Computed values

Ti3Sb (Pm-3n) / PBEsol / atomic volume: 17.1 Å³/atom; vs measured: volume 17.76 Å³/atom (diffraction)
TiCrNiAl (F-43m, no. 216), -1.2% uniaxial strain along [001] / HSE06 / atomic volume: 14.0 Å³/atom
SbAs3O4F4 (P1, no. 1) / SevenNet-0+D3(BJ) (machine-learned potential) / atomic volume: 16.8 Å³/atom
beta-BeO / r2SCAN / atomic volume: 7.1 Å³/atom; vs measured: volume 6.97 Å³/atom (diffraction)
Mg3Hf3NiPd5 (Cmm2, no. 35) / PET-MAD-S 1.6 (machine-learned potential) / atomic volume: 17.2 Å³/atom
Li2Be2PBi (P4mm, no. 99) / r2SCAN / atomic volume: 16.1 Å³/atom
FePtNi10 (C2/m), -1.6% uniaxial strain along [010] / HISS / atomic volume: 11.7 Å³/atom
CaCo2Ge2 (I4/mmm, no. 139) / MACE-MPA-0 (machine-learned potential) / atomic volume: 16.3 Å³/atom
HfPtS4 (P-3m1, no. 164) / r2SCAN+rVV10 / atomic volume: 20.6 Å³/atom
WNi2Pd2 (Cm, no. 8) / HSE06 / atomic volume: 13.1 Å³/atom
RuPd2NiGe2 (P-4m2, no. 115), +1.5% uniaxial strain along [001] / r2SCAN+rVV10 / atomic volume: 14.3 Å³/atom
Si3Ge2Sn (I-4m2, no. 119), -2.4% uniaxial strain along [001] / r2SCAN / atomic volume: 22.8 Å³/atom